Q: What does r2SCAN+D4 give for FeBr2 (P-3m1)?
A: The calculated smallest valence-to-conduction band separation at the same k-point is 0.81 eV.

Q: What does HSE give for Cs1 Ho1 Te3 Zn1 (Cmcm, no. 63) (structure relaxed with r2SCAN+rVV10) (remark: 4f levels left out)?
A: The calculated smallest valence-to-conduction band separation at the same k-point is 2.10 eV.
Experiment gives Cs1 Ho1 Te3 Zn1 (Cmcm) a band gap of 2.12 eV (approximate value).

Q: What does LC-ωPBE give for scheelite-type BaWO$_{4}$ (I4$_{1}$/a, no. 88) (r²SCAN-relaxed geometry)?
A: The calculated smallest valence-to-conduction band separation at the same k-point is 12.05 eV.

Task: estimate the LC-ωPBE result for TeI4 (I41/amd) (on the r2SCAN+rVV10 structure).
Answer: calculated smallest valence-to-conduction band separation at the same k-point 6.39 eV

Task: estimate the HSE06+D3 result for cubic BaTiO$_{3}$.
Answer: calculated smallest valence-to-conduction band separation at the same k-point 3.36 eV
When it is measured, the band gap is 3.41 eV (thermal gap from high-temperature equilibrium conductivity (above 600 C), conductivity minimum vs PO2).

Q: What does r2SCANh give for rocksalt NaF (Fm$\bar{3}$m, no. 225)?
A: The calculated smallest valence-to-conduction band separation at the same k-point is 8.38 eV.
Experiment gives it a band gap of 11.5 eV.

Q: What does r2SCANh give for P2 Pd3 S8 (P$\bar{3}$m1, no. 164)?
A: The calculated smallest valence-to-conduction band separation at the same k-point is 2.59 eV.

Q: What does G₀W₀@r2SCAN give for Ga2 S5 Sn2 (Pna2$_{1}$, no. 33) (r²SCAN-relaxed geometry)?
A: The calculated smallest valence-to-conduction band separation at the same k-point is 2.71 eV.

Task: estimate the r2SCAN0 result for chalcopyrite CuGaS2 (I-42d).
Answer: calculated smallest valence-to-conduction band separation at the same k-point 3.23 eV
Experiment gives it a band gap of 2.38 eV (chalcopyrite, 298 K).

Task: estimate the r2SCAN0 result for monoclinic double perovskite Sr$_{2}$InNbO$_{6}$.
Answer: calculated smallest valence-to-conduction band separation at the same k-point 6.67 eV

Q: What does r2SCAN0 give for c-Zr$_{3}$N$_{4}$?
A: The calculated smallest valence-to-conduction band separation at the same k-point is 2.51 eV.
Experiment gives it a band gap of 1.6 eV (cubic Th3P4 type, direct; spectroscopy combined with theory, soft X-ray spectroscopy).

Task: estimate the r²SCAN result for demicheleite-(Cl) (BiSCl).
Answer: calculated smallest valence-to-conduction band separation at the same k-point 2.38 eV
As measured, BiSCl (Pnma) has a band gap of 1.89 eV (experimental value quoted from Springer Materials).